Simulation summary

With RPBE, we obtain for BiVO2(SeO3)2 in P21/c (remark: it relaxed far from the starting structure) a volume of 21.0 Å^3/atom. When it is measured, the volume is 13.71 Å³/atom (293 K, diffraction).
Calculations on Pr3Ga3Ge2O10S3 in P-62c with revTPSS yield a volume of 15.7 Å^3/atom.
Calculations on tetragonal Ce1 Ru2 Si2 in I4/mmm with vdW-DF-cx yield a volume of 16.7 Å^3/atom. Experimentally, it has a volume of 17.15 Å³/atom (diffraction).
With RPBE, we obtain for ilmenite NiTiO3 in R-3 a volume of 10.6 Å^3/atom. When it is measured, the volume is 10.11 Å³/atom (diffraction).
Calculations on francisite (BiCu3O2(SeO3)2Cl) with r2SCAN+D3 yield a volume of 14.6 Å^3/atom. When it is measured, the volume is 14.73 Å³/atom (diffraction).
Calculations on tetragonal O5 S2 Sm2 Ti2 in I4/mmm with DFT-HSE06 yield a volume of 15.2 Å^3/atom. In experiments on O5 S2 Sm2 Ti2 (I4/mmm), the volume is 15.22 Å³/atom (diffraction).
Calculations on cubic lanthanum sesquioxide with PBE+D3 yield a volume of 18.2 Å^3/atom. In the lab, it shows a volume of 18.62 Å³/atom (diffraction).
Calculations on orthorhombic Cu1 Mg2 in Fddd with OFR2 yield a volume of 17.4 Å^3/atom. Experimentally, Cu1 Mg2 (Fddd) has a volume of 18.22 Å³/atom (diffraction).
With RPBE, we obtain for claudetite I (arsenious oxide) (remark: it relaxed far from the starting structure) a volume of 23.9 Å^3/atom. When As2O3 (P21/c) is measured, the volume is 15.30 Å³/atom (diffraction).
With r2SCAN+rVV10, we obtain for monoclinic aluminium triiodide in P2_1/c a volume of 40.9 Å^3/atom. In the lab, it shows a volume of 41.17 Å³/atom (diffraction).
Calculations on tetragonal lanthanum oxytelluride in I4/mmm with DFT-r2SCAN yield a volume of 22.5 Å^3/atom. Measurements on La2O2Te (I4/mmm) find a volume of 22.26 Å³/atom (diffraction).
With MS2, we obtain for trigonal S1 Se1 Zr1 in P3m1 a volume of 25.6 Å^3/atom.
With HSEsol, we obtain for CdI2-type manganous iodide a volume of 34.1 Å^3/atom.
Calculations on cobalt triantimonide skutterudite with DFT-PBE yield a volume of 23.7 Å^3/atom. As measured, it has a volume of 23.05 Å³/atom (diffraction).
Calculations on rhombohedral perovskite praseodymium orthoaluminate with r2SCAN+D4 yield a volume of 10.7 Å^3/atom. Measurements on PrAlO3 (R-3c) find a volume of 10.78 Å³/atom (diffraction).
Calculations on L12 scandium trialuminide in Pm-3m with DFT-PBE yield a volume of 17.3 Å^3/atom.